[r2SCAN+rVV10] tin telluride [Pnma]: κ_lat along the highest-conductivity axis (T = 300 K, r2SCAN+rVV10) = 2.1 W/mK
[r2SCAN+rVV10] InSbTe3 [P2_1/m], temperature: 300 (remark: without scattering by electrons): κ_lat along the highest-conductivity axis (T = 300 K, r2SCAN+rVV10) = 1.7 W/mK, average lattice thermal conductivity κ_L at 300 K without isotope scattering (Boltzmann transport equation, r2SCAN) = 1.20 W/mK, lattice contribution to the thermal conductivity along a at 300 K (Boltzmann transport, r2SCAN functional) = 1.44 W/mK, κ_ph(300 K) parallel to b from the Peierls–Boltzmann equation at the r²SCAN level = 1.65 W/mK, lattice thermal conductivity along the c axis at 300 K (BTE, r2SCAN) = 0.51 W/mK
[r2SCAN+rVV10] Ca2In2SeS4 [P-3m1]: κ_lat along the highest-conductivity axis (T = 300 K, r2SCAN+rVV10) = 9.9 W/mK
[r2SCAN+D4] HfS2Br2 [C2/m]: κ_lat along the highest-conductivity axis (T = 300 K, r2SCAN+rVV10) = 6.0 W/mK
[r2SCAN+rVV10] Mg2Al2Se5 [P-3m1]: κ_lat along the highest-conductivity axis (T = 300 K, r2SCAN+rVV10) = 8.4 W/mK
[r2SCAN+D4] Ge3AsP2 [C2/m]: κ_lat along the highest-conductivity axis (T = 300 K, r2SCAN+rVV10) = 40.9 W/mK
[r2SCAN+rVV10] Mg2Al2S5 [P-3m1]: κ_lat along the highest-conductivity axis (T = 300 K, r2SCAN+rVV10) = 15.4 W/mK
[r2SCAN+rVV10] 3R-molybdenum diselenide: κ_lat along the highest-conductivity axis (T = 300 K, r2SCAN+rVV10) = 49.6 W/mK
[r2SCAN+rVV10] LaNiI [P-3m1], temperature: 300: κ_lat along the highest-conductivity axis (T = 300 K, r2SCAN+rVV10) = 3.1 W/mK, average lattice thermal conductivity κ_L at 300 K without isotope scattering (Boltzmann transport equation, r2SCAN) = 2.31 W/mK, r2SCAN BTE 4ph share of heat-carrying phonon scattering at T = 300 K = 7.0 %, Λ_50 at 300 K (phonon BTE, r2SCAN) = 17.0 nm, lattice contribution to the thermal conductivity along a at 300 K (Boltzmann transport, r2SCAN functional) = 3.14 W/mK, κ_ph(300 K) parallel to b from the Peierls–Boltzmann equation at the r²SCAN level = 3.14 W/mK
[r2SCAN+rVV10] NdPdBr [P-3m1]: κ_lat along the highest-conductivity axis (T = 300 K, r2SCAN+rVV10) = 1.9 W/mK
[r2SCAN+rVV10] Mg2Ga2Se4S [P-3m1]: κ_lat along the highest-conductivity axis (T = 300 K, r2SCAN+rVV10) = 6.4 W/mK
[r2SCAN+rVV10] InGeTe3 [R-3], temperature: 300: κ_lat along the highest-conductivity axis (T = 300 K, r2SCAN+rVV10) = 2.3 W/mK, average lattice thermal conductivity κ_L at 300 K without isotope scattering (Boltzmann transport equation, r2SCAN) = 1.79 W/mK, r2SCAN BTE 4ph share of heat-carrying phonon scattering at T = 300 K = 6.4 %, Λ_50 at 300 K (phonon BTE, r2SCAN) = 37.6 nm, lattice contribution to the thermal conductivity along a at 300 K (Boltzmann transport, r2SCAN functional) = 2.31 W/mK, κ_ph(300 K) parallel to b from the Peierls–Boltzmann equation at the r²SCAN level = 2.31 W/mK; vs measured: thermal conductivity = 0.78 W/(m K) (polycrystal, 295 K, laser flash with Dulong-Petit heat capacity)
[r2SCAN+rVV10] Si2Se [P21212], temperature: 300: κ_lat along the highest-conductivity axis (T = 300 K, r2SCAN+rVV10) = 21.8 W/mK, average lattice thermal conductivity κ_L at 300 K without isotope scattering (Boltzmann transport equation, r2SCAN) = 12.80 W/mK, r2SCAN BTE 4ph share of heat-carrying phonon scattering at T = 300 K = 9.5 %, Λ_50 at 300 K (phonon BTE, r2SCAN) = 26.4 nm, lattice contribution to the thermal conductivity along a at 300 K (Boltzmann transport, r2SCAN functional) = 12.30 W/mK, κ_ph(300 K) parallel to b from the Peierls–Boltzmann equation at the r²SCAN level = 21.81 W/mK
[r2SCAN+D4] Ge2S3 [C2], temperature: 300: κ_lat along the highest-conductivity axis (T = 300 K, r2SCAN+rVV10) = 3.5 W/mK, average lattice thermal conductivity κ_L at 300 K without isotope scattering (Boltzmann transport equation, r2SCAN) = 2.60 W/mK, r2SCAN BTE 4ph share of heat-carrying phonon scattering at T = 300 K = 20.0 %, Λ_50 at 300 K (phonon BTE, r2SCAN) = 48.0 nm, lattice contribution to the thermal conductivity along a at 300 K (Boltzmann transport, r2SCAN functional) = 3.13 W/mK, κ_ph(300 K) parallel to b from the Peierls–Boltzmann equation at the r²SCAN level = 3.49 W/mK
[r2SCAN+D4] Ge2Te3 [P1], temperature: 300: κ_lat along the highest-conductivity axis (T = 300 K, r2SCAN+rVV10) = 0.60 W/mK, average lattice thermal conductivity κ_L at 300 K without isotope scattering (Boltzmann transport equation, r2SCAN) = 0.44 W/mK, r2SCAN BTE 4ph share of heat-carrying phonon scattering at T = 300 K = 22.0 %, Λ_50 at 300 K (phonon BTE, r2SCAN) = 16.2 nm, lattice contribution to the thermal conductivity along a at 300 K (Boltzmann transport, r2SCAN functional) = 0.58 W/mK, κ_ph(300 K) parallel to b from the Peierls–Boltzmann equation at the r²SCAN level = 0.49 W/mK
[r2SCAN+rVV10] α-GeSe [Pnma]: κ_lat along the highest-conductivity axis (T = 300 K, r2SCAN+rVV10) = 8.9 W/mK
[r2SCAN+rVV10] Sb2Se3 [P21/c]: κ_lat along the highest-conductivity axis (T = 300 K, r2SCAN+rVV10) = 1.8 W/mK
[r2SCAN+rVV10] α-tin monosulfide [Pnma]: κ_lat along the highest-conductivity axis (T = 300 K, r2SCAN+rVV10) = 4.2 W/mK
[r2SCAN] ilmenite-type lithium niobate: κ_lat along the highest-conductivity axis (T = 300 K, r2SCAN+rVV10) = 3.21 W/mK
[r2SCAN+D4] W7MoSe16 [P-6m2]: κ_lat along the highest-conductivity axis (T = 300 K, r2SCAN+rVV10) = 47.9 W/mK
[r2SCAN+D4] GeSeS [P2_1/c]: κ_lat along the highest-conductivity axis (T = 300 K, r2SCAN+rVV10) = 4.0 W/mK
[r2SCAN+D4] Ge2SiSb3 [C2/m]: κ_lat along the highest-conductivity axis (T = 300 K, r2SCAN+rVV10) = 17.4 W/mK